First-principles data

AuBa2N (R-3m, No. 166), (11-20) surface, 18.0 Å slab by MACE-MPA-0+D3(BJ) (machine-learned potential) -> surface energy 0.59 J/m^2
monoclinic HgSbTeI (Cm, #8), gallium atom occupying a mercury lattice site (Ga<sub>Hg</sub>), 1 out of 6 by HSE06 (remark: doubtful: it includes the strain energy of another functional's geometry) -> substitution energy 0.68 eV
Nb4InTe4Se4 (F-43m) by PBEsol (remark: without LO-TO splitting) -> ω<sub>max</sub>(Γ) 281 cm-1
trigonal Rh<sub>2</sub>Al<sub>3</sub> (P-3m1, #164) by PBEsol -> near-Fermi-level density of states (DOS, window half-width ≈ 0.4 eV) 0.497 states/eV per atom
tetragonal K<sub>2</sub>PdF<sub>4</sub> (P4/mmm, #123), neutral palladium vacancy defect (Vac<sub>Pd</sub>), cell size N<sub>atoms</sub> = 28 by PBEsol -> total spin magnetic moment of the cell 0.000 Bohr magnetons, largest single-site spin moment (m<sub>max</sub>) 0.188 Bohr magnetons
trigonal CaY<sub>3</sub>Pt<sub>8</sub> (P3m1, #156), copper atom occupying a platinum lattice site (Cu<sub>Pt</sub>) (site 2 of 4), 1 out of 24 by r²SCAN -> cell parameter a 5.430 Å, c lattice constant 8.748 Å, ⟨d<sub>NN</sub>⟩ (dopant site, 6-fold coordination) 2.636 Å, volumetric strain based on volume per atom -0.565 %
monoclinic Ba<sub>2</sub>Li<sub>2</sub>HfS<sub>5</sub> (C2/m, #12) by PET-OMat-S+D3(BJ) (machine-learned potential) -> volume per atom 22.5 A^3/atom
AlB2-type YSi<sub>2</sub> by BEEF-vdW -> near-Fermi-level density of states (DOS, window half-width ≈ 0.4 eV) 0.524 states/eV per atom
α-PbO<sub>2</sub> (Pbcn, #60), aluminum atom occupying a lead lattice site (Al<sub>Pb</sub>), 1 out of 8 by LDA -> total spin magnetic moment of the cell 1.074 Bohr magnetons, largest single-site spin moment (m<sub>max</sub>) 0.493 Bohr magnetons
rhombohedral SrAu<sub>3</sub>(10-10) surface (R-3m, #166), film thickness 12.1 Å by HISS -> computed band gap 0.00 eV
monoclinic Li<sub>3</sub>SbO<sub>4</sub> (P2/c, #13) by SevenNet-l3i5 (machine-learned potential) -> volume per atom 9.9 A^3/atom [experimental value: volume = 9.49 Å³/atom (293 K, diffraction)]
monoclinic ordered FrBr<sub>0.4</sub>I<sub>0.6</sub>(1 1 0) surface (C2/m, #12), film thickness 5.1 Å by r²SCAN -> E<sub>vac</sub> − E<sub>CBM</sub> 1.65 eV
rhombohedral BaTi<sub>4</sub>S<sub>8</sub> (R-3m, #166) by v2-sregTM -> near-Fermi-level density of states (DOS, window half-width ≈ 0.4 eV) 0.545 states/eV per atom
triclinic AgBSe<sub>2</sub> (P1, #1), bromine atom occupying a selenium lattice site (Br<sub>Se</sub>) (site 2 of 4), 1 out of 16 by r²SCAN (remark: doubtful: it includes the strain energy of another functional's geometry) -> substitution energy 1.30 eV
ScZnIn2, (001) film, about 7 Å thick ({0001} on the underlying hexagonal axes), with Hg for the outermost In by HISS+SOC -> computed band gap 0.00 eV
WMoS2Se2, N substituting for S (next to 2 Mo and 1 W) in a sheet, 1 in 12 by PBEsol (remark: doubtful) -> VBM depth below vacuum 4.94 eV
In<sub>3</sub>Ga<sub>3</sub>SSe<sub>5</sub>, lead atom occupying a gallium lattice site (Pb<sub>Ga</sub>) (next to 1 In, 2 S and 1 Se) in a sheet, 1 out of 9 by BEEF-vdW -> work function Φ 5.23 eV
Fe2Pt4Pd3 (C2/m) by SevenNet-0 (machine-learned potential) -> bulk elastic modulus 184 GPa
monoclinic NaLi<sub>3</sub>Mn<sub>2</sub>Br<sub>4</sub>Cl<sub>4</sub> (Pm, #6) by HSE06 -> computed band gap 4.62 eV
orthorhombic GeS (Amm2, #38), gallium atom occupying a germanium lattice site (Ga<sub>Ge</sub>) (4-fold site), 1 out of 12 by HISS -> near-Fermi-level density of states (DOS, window half-width ≈ 0.4 eV) 0.114 states/eV per atom
hexagonal Nb<sub>4</sub>InGaB<sub>2</sub> (P-6m2, #187) by rev-vdW-DF2 -> near-Fermi-level density of states (DOS, window half-width ≈ 0.4 eV) 0.340 states/eV per atom
In2PSb (P3m1), neutral Sb vacancy (site 1 of 3), 36-atom cell, from the pure elements by MACE-MPA-0+D3(BJ) (machine-learned potential) -> formation energy E<sub>f</sub> 1.00 eV
trigonal BiF<sub>3</sub>(0001) surface (P-3c1, #165), film thickness 10.7 Å by r²SCAN -> VBM depth below vacuum 8.51 eV
thortveitite-type Sc<sub>2</sub>Ge<sub>2</sub>O<sub>7</sub>, nickel atom occupying a germanium lattice site (Ni<sub>Ge</sub>), 1 out of 8 by r²SCAN -> total spin magnetic moment of the cell 4 Bohr magnetons, largest single-site spin moment (m<sub>max</sub>) 2.078 Bohr magnetons
AlB2-type MnB<sub>2</sub>, tin atom occupying a manganese lattice site (Sn<sub>Mn</sub>), 1 out of 8 by GAM (remark: doubtful: it relaxed to a cell whose proportions differ from the given one's by over 8%) -> near-Fermi-level density of states (DOS, window half-width ≈ 0.4 eV) 0.337 states/eV per atom, degree of spin polarisation around E<sub>F</sub> -17.90 %, total spin magnetic moment of the cell 3.167 Bohr magnetons, largest single-site spin moment (m<sub>max</sub>) 2.427 Bohr magnetons
orthorhombic Nb<sub>2</sub>SnPb<sub>3</sub> (Fdd2, #43) by optB88-vdW (remark: doubtful: it includes the strain energy of another functional's geometry) -> formation energy per atom 0.09 eV/atom
rhombohedral MgAl<sub>2</sub>Se<sub>4</sub> (R-3m, #166) by LDA -> hole effective mass (harmonic mean over directions) 0.664 m0
rhombohedral Sr<sub>2</sub>PdZn (R3m, #160) by PBEsol -> formation energy per atom -0.43 eV/atom
monoclinic Ga<sub>2</sub>Al<sub>2</sub>NP<sub>3</sub>(0 1 0) surface (Cm, #8), film thickness 7.3 Å by HISS -> computed band gap 2.66 eV
monoclinic OsBiSe(0 1 0) surface (P2<sub>1</sub>/c, #14), film thickness 12.8 Å by r²SCAN -> VBM depth below vacuum 4.64 eV
monoclinic ordered Hf<sub>0.5</sub>Ti<sub>0.5</sub>N (C2/m, #12) by PET-OMat-S (machine-learned potential) -> Hill-averaged shear modulus G<sub>H</sub> 145.9 GPa, Young's modulus (Voigt–Reuss–Hill average) 365.2 GPa, ν<sub>VRH</sub> 0.252, aggregate compressional wave velocity V<sub>P</sub> 6.692 km/s, transverse elastic wave velocity in the polycrystal 3.855 km/s, Debye temperature derived from elastic moduli 577.4 K
cubic TiPdZn<sub>2</sub> (F-43m, #216) by r2SCAN+SOC -> near-Fermi-level density of states (DOS, window half-width ≈ 0.2 eV) 0.474 states/eV per atom, mean Fermi velocity ⟨v<sub>F</sub>⟩ 3.303 10⁵ m/s